## monoclinic lanthanum disilicate (La₂Si₂O₇) (P2₁/c)
r2SCAN meta-GGA results
calculated lowest direct bandgap: 5.25 eV

## tetragonal BeSiAs₂ (P4̄m2)
HSE06 hybrid DFT results
calculated lowest direct bandgap: 1.59 eV

## cubic Cu₃AsS₄ (P4̄3m)
HSE06+D3 results
calculated lowest direct bandgap: 0.66 eV
calculated band gap in the presence of spin-orbit coupling: 0.14 eV
calculated density: 4.65 g/cc
E_compound − E_competing phases: 27 meV per atom
observed: Cu3AsS4 (Pmn21): smallest direct gap 1.44 eV (optical and photocurrent spectra); Cu3AsS4 (enargite, Pmn21): density 4.45 g/cm³ (natural mineral); Cu3AsS4 (phase not stated): band gap 1.24 eV (298 K)

## orthorhombic Cs₂VSbSeS₄ (Pnma)
r2SCAN+rVV10 results
calculated lowest direct bandgap: 1.61 eV

## rhombohedral Sr₅Bi₂Te₂ (R3)
r2SCANh results
calculated lowest direct bandgap: 2.11 eV
calculated band gap in the presence of spin-orbit coupling: 1.66 eV
calculated density: 5.46 g/cc
E_compound − E_competing phases: 38 meV per atom

## Ca6Si3O11(OH)2 (P-1)
HSE06 hybrid DFT results
calculated lowest direct bandgap: 6.34 eV